Computed values

Measurements on InPt3 (Pm-3m) find a volume of 15.86 Å³/atom (diffraction). Calculations on Cu3Au-type InPt3 with DFT (LDA) yield an average volume per atom of 16 Å³ per atom. With DFT (PBEsol), we obtain for ScNb5 (Cmmm) (remark: without LO-TO splitting) a highest phonon wavenumber at q = 0 (without LO–TO splitting) of 229 cm^-1.